Simulation summary

formula & symmetry & case & theory & calculated bandgap [eV] & expt. \\
\hline
PdCuZnAl & P4mm, no. 99 & (110) surface, film thickness 8.6 Å & HSE06 & 0.00 & - \\
Ba6In4O10TeSe & I4/mmm & - & r2SCAN0 & 2.07 & - \\
BN & P-6m2 & - & DD-PBE0 & 6.27 & optical gap 6.04 eV (deep-UV cryogenic micro-photoluminescence of the exciton) \\
LaScZn$_2$ & P4/mmm, no. 123 & (110) surface, film thickness 7.3 Å & r2SCAN+SOC & 0.00 & - \\
GeBi$_2$S$_2$Te$_2$ & R3m, no. 160 & 2D form, 1-layer & HSE12s & 1.20 & - \\
BaAgSF & P4/nmm, no. 129 & (100) surface, film thickness 4.2 Å & AM05 & 1.69 & - \\
NiAuSn$_2$ & Pmmn, no. 59 & (100) surface, film thickness 7.7 Å & r2SCAN+rVV10 & 0.00 & - \\
FeSeO & P2$_1$/c, no. 14 & - & GGA-PBEsol & 0.33 & - \\